DFT results

compound  symmetry  system  method  result  experiment
La2InNiB2N2  P-4m2  -  r2SCAN  ρ 7.115 g/cm³; ⟨d_NN⟩ 1.948 angstrom; lattice parameter a 3.779 angstrom; c lattice constant 8.186 angstrom; average of the 4 shortest interatomic distances from the In site 2.394 angstrom  -
scandium vanadate (ScVO4)  P2/c  -1.6% strain applied along the [010] axis  r2SCANh  calculated E_g 3.05 eV  unstrained ScVO4 (I41/amd): optical gap = 3.49 eV (77 K, lowest band of the luminescence excitation spectrum)
tin disulfide (SnS2)  R-3m  (0001)-plane biaxial strain: -0.8%  N12-SX  calculated minimum direct energy gap 2.563 eV  unstrained SnS2 (P-3m1): smallest direct gap = 2.88 eV (optical measurement)
titanium disulfide (TiS2)  P63mc  (0001)-plane biaxial strain: +1.6%  HSE06+D3(BJ)  average volume per atom 18.7 Å^3/atom  unstrained TiS2 (C2/m): volume = 39.12 Å³/atom (diffraction)